formula & symmetry & case & measured & functional & remark & top optical phonon [cm⁻¹] \\
\hline
orthorhombic ScSbO$_{4}$ & Cmmm & - & - & DFT-r2SCAN & without LO-TO splitting & 779 \\
rhombohedral Ag$_{2}$SnGeBr$_{6}$ & R3 & -4.5% uniaxial strain parallel to [0001] & - & PET-MAD-S 1.6+D3(BJ) (machine-learned potential) & without LO-TO splitting & 190 \\
monoclinic CaY$_{3}$Pt$_{4}$Cd$_{2}$ & C2 & - & - & DFT-PBEsol & without LO-TO splitting & 226 \\
monoclinic LaHgHfBi$_{3}$ & P2$_{1}$/m & - & - & MACE-MPA-0 (machine-learned potential) & without LO-TO splitting & 120 \\
Ga2AlAsSb2 & I-4m2 & -3% uniaxial strain along [110], other dimensions held & - & PET-OMat-S (machine-learned potential) & without LO-TO splitting & 252 \\
monoclinic Li$_{2}$TeIBr$_{5}$ & Cm & -1% uniaxial strain parallel to [100] & - & rVV10 & without LO-TO splitting & 261 \\
tetragonal YScV$_{2}$O$_{8}$ & I$\bar{4}$ & +1.5% biaxial strain in (001), no Poisson relaxation & - & DFT-PBEsol & without LO-TO splitting & 808 \\
rhombohedral TaNbMoP$_{3}$ & R3 & - & - & DFT-PBEsol & without LO-TO splitting & 396 \\
tetragonal AgMn$_{2}$TlTe$_{4}$ & I$\bar{4}$2m & - & - & SevenNet-l3i5 (machine-learned potential) & without LO-TO splitting & 177 \\
NaLiSeO4 & F-43m & - & - & DFT-PBEsol & without LO-TO splitting & 911 \\
cubic MgH$_{2}$ & Fm$\bar{3}$m & - & - & DFT-PBEsol & without LO-TO splitting & 1128 \\
tetragonal MgMnSn & P4/nmm & - & - & PET-OMat-S (machine-learned potential) & without LO-TO splitting & 224 \\
rhombohedral Zr$_{3}$S$_{2}$Se$_{4}$ & R3 & +1% uniaxial strain parallel to [0001] & - & GFN1-xTB (tight binding) & doubtful: it relaxed to a cell whose proportions differ from the given one's by over 8%; without LO-TO splitting & 259 \\
tetragonal SrCd$_{3}$Ga & I4mm & - & - & DFT-PBEsol & without LO-TO splitting & 184 \\
monoclinic HfTi$_{4}$S$_{10}$ & C2/m & - & - & rVV10 & without LO-TO splitting & 351 \\
rammelsbergite (NiAs$_{2}$) & - & - & - & PET-OMAD-S (machine-learned potential) & without LO-TO splitting & 296 \\
cubic Au$_{7}$Ge & Fm$\bar{3}$m & - & - & MACE-MPA-0 (machine-learned potential) & without LO-TO splitting & 129 \\
orthorhombic Mg$_{2}$GeO$_{4}$ & Fddd & - & Mg2GeO4 (Fd-3m): highest zone-centre phonon 777 cm⁻¹ (powder, Raman) & PET-OMat-S (machine-learned potential) & without LO-TO splitting & 748 \\
trigonal SrMn$_{2}$Bi$_{2}$ & P$\bar{3}$m1 & constrained to the CaMn$_{2}$Bi$_{2}$ lattice & - & DFT-HSE06 & without LO-TO splitting & 176 \\
monoclinic Si$_{2}$S$_{3}$O & C2 & - & - & HSE12s & without LO-TO splitting & 1006 \\
tetragonal SrNbNO$_{2}$ & I4cm & +0.5% uniaxial strain parallel to [110] & - & DFT-r2SCAN & without LO-TO splitting & 928 \\
tetragonal Zr$_{2}$MoAu & P4/mmm & - & - & HSEsol & without LO-TO splitting & 242 \\
Ti2Zn2Sn & Cmmm & - & - & DFT-HSE06 & without LO-TO splitting & 279 \\
trigonal KNaZn$_{2}$As$_{2}$ & P$\bar{3}$m1 & - & - & PET-OMAD-S+D3(BJ) (machine-learned potential) & without LO-TO splitting & 261 \\
orthorhombic AgCNS & Pnnm & biaxially strained by +1.5% in the (001) plane & unstrained AgCNS (C2/c): highest zone-centre phonon 2150 cm⁻¹ (powder, Raman) & MACE-MPA-0 (machine-learned potential) & without LO-TO splitting & 2148 \\
trigonal LaAu$_{2}$InO$_{4}$ & P$\bar{3}$m1 & - & - & DFT-PBEsol & without LO-TO splitting & 659 \\
tetragonal NaK$_{2}$AgO$_{2}$ & I4/mmm & - & - & DFT-PBEsol & without LO-TO splitting & 572 \\
monoclinic La$_{4}$PAsSb$_{2}$ & P2/m & - & - & DFT-r2SCAN & without LO-TO splitting & 205 \\
orthorhombic NbZr$_{3}$CN$_{3}$ & Pmm2 & - & - & PET-OMat-S (machine-learned potential) & without LO-TO splitting & 593 \\
monoclinic Ca$_{2}$MoO$_{5}$ & C2 & at 6 GPa & - & DFT-HSE06 & without LO-TO splitting & 861 \\
VAl2W3 & P4/mmm & - & - & MACE-MPA-0 (machine-learned potential) & without LO-TO splitting & 317 \\
NbInO2 & R-3m & - & - & MACE-MPA-0 (machine-learned potential) & without LO-TO splitting & 453 \\